First-principles data

[MEAM (force field)] rock-salt columbium carbide, +0.8% biaxial strain parallel to (110): volume = 12 Å³/atom [lab value: unstrained NbC (Fm-3m): volume = 11.16 Å³/atom (diffraction)]